Task: estimate the optB88-vdW result for C4TaW2Zr in C2/m (under an applied pressure of 3 GPa).
Answer: density of states within about 0.2 eV of the Fermi level 0.244 states/eV per atom

Task: estimate the vdW-DF2 result for FeNi4Pd3 in Immm.
Answer: density of states within about 0.2 eV of the Fermi level 1.202 states/eV per atom, spin polarisation near the Fermi level -76.46 % and largest spin moment on one atom 3.179 μB

Task: estimate the LDA result for Ag6AlTi in Pmm2 (remark: doubtful: it includes the strain energy of another functional's geometry).
Answer: energy of formation -0.02 eV/atom

Q: What does LDA give for AuGe3Sr in I4mm?
A: The volume is 20.6 Å³/atom.

Q: What does PBEsol give for AsCaFePRh in Imm2 (remark: doubtful: it relaxed to a cell whose proportions differ from the given one's by over 8%)?
A: The energy of formation is -0.80 eV/atom.

Q: What does MACE-MPA-0 (machine-learned potential) give for Mg2GeO4 in I4/mmm (remark: without LO-TO splitting)?
A: The top optical phonon is 757 cm-1.
Experiment gives Mg2GeO4 (Fd-3m) a highest zone-centre phonon of 777 cm⁻¹ (powder, Raman).

Task: estimate the MACE-MPA-0 (machine-learned potential) result for Ba3O7Sn2 in Cmmm (-2.4% (100) biaxial strain).
Answer: volume 16.0 Å³/atom

Task: estimate the LDA result for In3MnRu2 in P4/mmm.
Answer: density of states within about 0.2 eV of the Fermi level 0.594 states/eV per atom, spin polarisation near the Fermi level -25.76 %, shear modulus (Hill average) 70.42 GPa, Young's modulus (Hill average) 184.4 GPa, elastic constant C11 211.8 GPa and elastic constant C12 121.6 GPa